[HSE] moly disulfide (MoS2), two-dimensional (2D) nanosheet, two layers, turned 180°, S over a hollow: electron affinity = 4.1 eV
[HSE06@PBE] MoWSe2Te2 (space group P-6m2), 1 + 1 superlattice: theoretical band gap = 1.1 eV
[vdW-DF-C09] rock-salt chromium(III) nitride (space group Fm-3m) (remark: not the ground state; doubtful: it includes the strain energy of another functional's geometry): energy of formation = -0.8 eV/atom; vs experimental value: formation enthalpy = -29 kcal/mol (298 K)
[PBE+D3(BJ)] diantimony tritelluride (Sb2Te3), two-dimensional (2D) nanosheet, two layers, parallel, Te over Sb: lattice constant a = 4.241 Å, mean distance to the nearest neighbour = 3.026 Å, height between the outermost atoms = 17.73 Å, spacing of the two layers' centres = 10.34 Å
[PBE+D3(BJ)] WMoS4 (space group P-6m2): theoretical band gap = 0.8 eV; vs experimental value: WMoS4 (alloy, P63/mmc): band gap = 1.4 eV (photoluminescence at ambient conditions)
[DFT-LDA] AlGaPAs (space group P-4m2), 4 + 4 superlattice: hole mass (harmonic mean over directions) = 0.236 m_e
[GGA-PBE] NbW2CrAs2 (space group P4mm): theoretical band gap = 0.0 eV
[optB88-vdW] PtNiGe2 (space group Pmn21): energy of formation = -0.3 eV/atom
[GGA-PBEsol] Ti4GaSn (space group P-6m2), 1 + 1 superlattice: energy of formation = -0.4 eV/atom
[HSE06@PBE] RbKNb2O6 (space group P4mm), 1 + 1 superlattice: theoretical band gap = 3.6 eV
[GGA-PBEsol] WAl5 (space group P6322): theoretical band gap = 0.0 eV
[DFT-LDA] Nb2Re (space group Fmmm) (remark: doubtful: it includes the strain energy of another functional's geometry): energy of formation = -0.1 eV/atom
[PW91] Hf2SnSiO8 (space group Pc), 2 + 2 superlattice: theoretical band gap = 2.8 eV
[PET-OMat-S (machine-learned potential)] Ag2MnCoO4 (space group P-3m1), 1 + 1 superlattice: highest zone-centre vibration of the computed cell = 626.3 cm⁻¹
[r²SCAN] Pt (space group Fm-3m): volume = 15 Å³/atom; vs experimental value: volume = 15.08 Å³/atom (diffraction)
[PBE+D3(BJ)] TaSe2, sheet, two layers, turned 180°, Se over Ta: lattice constant a = 3.431 Å, mean distance to the nearest neighbour = 2.598 Å, height between the outermost atoms = 9.733 Å, spacing of the two layers' centres = 6.363 Å
[r²SCAN+rVV10] SnBiSbTe4, two-dimensional (2D) nanosheet (remark: doubtful): ionization energy = 5.3 eV
[GGA-PBEsol] LuIr3B2 (space group P6/mmm): volume = 13 Å³/atom
[HSEsol] Zn2AsBr, two-dimensional (2D) nanosheet, two layers, turned 180°, Br over Br: theoretical smallest direct gap = 0.530 eV
[PET-MAD-S 1.6+D3(BJ) (machine-learned potential)] In2PSb (space group P-4m2): volume = 30 Å³/atom
[DFT-LDA] PdNiTe2Se2 (space group P2), 2 + 2 superlattice: density of states within about 0.4 eV of the Fermi level = 0.489 states/eV per atom
[revPBE] Ca4AsPO (space group I4mm), 1 + 1 superlattice: hole mass (harmonic mean over directions) = 0.397 m_e
[DFT-LDA] MoSeTe, two-dimensional (2D) nanosheet, two layers, turned 180°, Se over Te (remark: doubtful): electron affinity = 3.7 eV
[r²SCAN] IrNiCu2 (space group P3m1): density of states within about 0.4 eV of the Fermi level = 0.736 states/eV per atom, spin polarisation near the Fermi level = -21.83 %, largest spin moment on one atom = 0.758 μB